Calculated properties

Task: estimate the r2SCAN+D3(BJ)-ATM result for C6H6O4 (space group P2_1).
Answer: effective mass of electrons 2.51 m₀

Task: estimate the PET-OMAD-S (machine-learned potential) result for TiRuAl (space group Amm2) (+3% uniaxial strain along [001], other dimensions held).
Answer: elastic strain energy 10.49 meV atom⁻¹ and tension-positive uniaxial stress 7.248 GPa

Task: estimate the DFT (PBEsol) result for ordered Ga0.375Al0.625P0.125As0.875 (space group Pm) (in the In3Al5PAs7 lattice).
Answer: orientationally averaged effective hole mass (harmonic average) 0.138 m₀ and median photon energy of the optical transitions 3.798 eV

Task: estimate the HSE06 hybrid DFT result for Bi1 O2 Se1 Y1 (space group Cmcm) ((100) in-plane biaxial strain of -1.2%).
Answer: first-shell O bond distance (max.) 2.258 Å and strain component in the direction normal to (100) 0.648 %

Q: What does r2SCAN meta-GGA give for O8 Sc1 Ta2 Y1 (space group I-4)?
A: The effective mass of electrons is 2.84 m₀.

Q: What does DFT (PBEsol) give for Fe1 Pt3 (space group R-3m) (in the MoPt3 lattice)?
A: The DOS within ~0.2 eV of EF is 1.016 states/eV per atom, the average Fermi velocity is 4.273 10⁵ m/s, the spin polarization near the Fermi level is -3.05 %, the Hill-averaged shear modulus GH is 70.71 GPa, the aggregate Young's modulus Y (VRH) is 189.5 GPa and the elastic constant C11 is 348.3 GPa.

Q: What does MACE-MPA-0 (machine-learned potential) give for zinc blende tantalum monocarbide?
A: The V/N is 14 A^3/atom.
Experiment gives TaC (Fm-3m) a volume of 11.04 Å³/atom (diffraction).

Task: estimate the r2SCAN meta-GGA result for tetragonal zircon BiVO4 (space group I41/amd) (+1.6% biaxial strain in the (100) plane).
Answer: orientationally averaged effective hole mass (harmonic average) 0.840 m₀, elastic strain energy 5.910 meV atom⁻¹ and mean in-plane stress (negative in compression) 4.224 GPa

Q: What does HSE03 give for Li2 Mg1 S4 Si1 (space group Aem2) (remark: doubtful: it includes the strain energy of another functional's geometry)?
A: The energy relative to the ordered I-42m structure is 161.8 meV atom⁻¹.

Task: estimate the r2SCAN+SOC result for ThBi (space group P63/mmc) (remark: without LO-TO splitting).
Answer: highest-frequency Γ mode without LO–TO splitting 118 cm-1

Q: What does OFR2 give for Ir2 Mg1 Sn2 (space group P-3m1)?
A: The V/N is 19 A^3/atom.

Q: What does DFT-LDA give for wurtzite copper(I) hydride ((0001) in-plane biaxial strain of +2.4%)?
A: The V/N is 8 A^3/atom.
In experiments on unstrained CuH (P63mc), the volume is 8.36 Å³/atom (diffraction).

Q: What does MACE-MPA-0 (machine-learned potential) give for Li3 Nb1 O8 (space group I-42m) (remark: without LO-TO splitting)?
A: The highest-frequency Γ mode without LO–TO splitting is 842 cm-1.

Task: estimate the r2SCAN meta-GGA result for Mn1 Ru2 Sb1 (space group Fm-3m).
Answer: E_form -0.2 eV atom⁻¹

Q: What does DFT (PBEsol) give for ordered AlAs0.25Sb0.75 (space group I-42m) (remark: without LO-TO splitting)?
A: The highest-frequency Γ mode without LO–TO splitting is 348 cm-1.

Task: estimate the SCAN result for B2 Pt2 Y1 (space group Fddd) (remark: doubtful: it includes the strain energy of another functional's geometry).
Answer: E_form -0.8 eV atom⁻¹

Q: What does DFT-LDA give for Au1 O2 Y1 (space group P6_3/mmc) ((0001) in-plane biaxial strain of +1%)?
A: The average electronic part of the relative permittivity is 5.622, the long-wavelength index of refraction (isotropic average) is 2.371 and the birefringence (ne − no) is -0.119.

Task: estimate the r2SCAN meta-GGA result for La1 Pt1 Si1 Sn2 (space group I4mm).
Answer: E_form -0.7 eV atom⁻¹

Task: estimate the DFT (PBEsol) result for Na2 O6 Ru1 Sc1 (space group P4/mmm) (ordering with P4/mmm symmetry, 33% of pairs unlike) (remark: doubtful).
Answer: V/N 12 A^3/atom

Task: estimate the DFT-LDA result for Br2 Cl4 Se1 Tl2 (space group I4/mmm) ((001) in-plane biaxial strain of -1.5%).
Answer: effective mass of electrons 0.55 m₀

Q: What does DFT-LDA give for PtS (space group Fm-3m)?
A: The V/N is 15 A^3/atom.
Measurements on PtS (P42/mmc) find a volume of 18.36 Å³/atom (diffraction).

Task: estimate the r2SCAN meta-GGA result for Sr2SiO4 (space group I4/mmm).
Answer: calculated energy gap 4.7 eV

Task: estimate the DFT (PBEsol) result for As4 Re1 Rh3 (space group Pm).
Answer: elastic-constant Debye temperature TD 329.4 K

Task: estimate the DFT (PBEsol) result for ordered RbMg0.5Hg0.5F3 (space group Fm-3m).
Answer: effective mass of electrons 0.56 m₀